Ti5Ge3 [P63/mcm]; PBEsol; formation energy -0.77 eV/atom [measured: formation enthalpy -558.4 kJ/mol (powder, 298 K, Knudsen effusion mass spectrometry)]
CaLaAl2O6 [Fm-3m]; PBE; bulk modulus 175 GPa